First-principles data

With GGA-PBE, we obtain for In₃Al₂P₄Sb(010) [#8] (d_slab = 8.2 Å) an E_vac − E_VBM of 5.35 eV.
Calculations on the (110) surface of MgCdO2 [P4/mmm] (4.6 Å film) with GGA-PBE yield a calculated band gap of 0.47 eV.
With HSE06@PBE, we obtain for the (111) surface of Li2O [Fm-3m] (5.3 Å film) an electron affinity (EA) of 0.98 eV.
Calculations on HfSi(11-20) [#194] (d_slab = 3.7 Å) with GGA-PBE (remark: doubtful) yield a density of states within about 0.2 eV of the Fermi energy of 0.446 states/eV per atom.
With GGA-PBE, we obtain for a 2D sheet of GeBiSbTe₄ (remark: doubtful) an E_vac − E_VBM of 4.86 eV.
With GGA-PBEsol, we obtain for the (010) surface of LiNb2O5 [Pmmn] (12.1 Å film) a work function φ of 3.39 eV.
Calculations on Cs₂HgF₄ [#139] (biaxially strained by -1.5% in the ordered crystal's own (001) plane) with LDA yield a lattice constant a of 4.469 Å and a cell parameter along the c axis of 14.22 Å. Measurements on unstrained Cs2HgF4 (I4/mmm) find a = 4.625 Å (single crystal, single-crystal diffraction).
With GGA-PBE, we obtain for Co(111) [#225] (d_slab = 4.1 Å) a mean nearest-neighbour distance of 2.392 Å, a separation of the film's two opposite outermost atomic planes of 1.912 Å and a shortest interatomic distance of 2.392 Å.
With rev-vdW-DF2, we obtain for a 2D sheet of CdMnCl₄ [#12] (layer count 2) an E_vac − E_VBM of 6.54 eV.
Calculations on MgZnO₂ [#123] with rigid-ion Morse (force field) yield a max. Γ phonon freq. (computed cell) of 661.3 1/cm and an enthalpy of mixing ΔH_mix from the Fm-3m end members MgO and ZnO of 3.407 meV atom⁻¹.
Calculations on Ti8Mn4Be3Os [Pm-3m] with PET-OMat-S (machine-learned potential) yield a bulk elastic modulus of 155 GPa.
With PW91, we obtain for BaTl₂(10-10) [#194] (d_slab = 9.1 Å) a density of states within about 0.2 eV of the Fermi energy of 1.060 states/eV per atom.
With PBE+D3(BJ), we obtain for Pt₃Se₄Te₂ [#156] a density of states within about 0.2 eV of the Fermi energy of 0.336 states/eV per atom.
Calculations on a 2D sheet of BC₈ (closely spaced dopants) with HSE (remark: doubtful) yield a M_tot per cell of 0.500 Bohr magnetons and a largest single-site spin moment (m_max) of 0.026 Bohr magnetons.
With GGA-PBEsol, we obtain for YSc₃Pt₄Bi₄ [#215] a crystal density of 11.12 g/cm³, a mean nearest-neighbour distance of 2.797 Å, a lattice constant a of 6.500 Å, a mean Y–neighbor distance (4 nearest neighbors) of 2.867 Å and a mean Sc–neighbor distance (4 nearest neighbors) of 2.798 Å.
With GGA-PBEsol, we obtain for Cl substituting for Te (site 4 of 5) in Mg2Zn3Te5 [R3m] (1 in 20) a substitutional energy of 0.16 eV.